Calculated properties

HSE06 predicts that Ruddlesden-Popper ZrBa2O4 in I4/mmm (remark: doubtful) has a m_e* of 0.52 mₑ.
HSE06 predicts that Cu3PSe4 in Pmn21 (+3% uniaxial strain along [100], other dimensions held) (remark: doubtful: the result may owe much to the strain of another method's geometry) has a calculated E_g^dir of 1.054 eV. Experimentally, unstrained Cu3PSe4 (Pmn21) has a band gap of 1.35 eV (optical band gap).
LDA gives Bi4Au4Sr in I4/m a volume of 25.8 Å³/atom.
r2SCAN gives ZnO (zinc oxide) in P3m1 (-2.4% [11-20] uniaxial strain) a hole conductivity effective mass (directional harmonic mean) of 0.569 mₑ, a median energy of optical transitions of 8.011 eV, an E(ε) − E(0) of 2.486 meV atom⁻¹ and an applied uniaxial stress (σ > 0 for tension) of -2.852 GPa. Experiment gives unstrained ZnO (wurtzite, P63mc) a hole mass of 0.59 m_e (single value).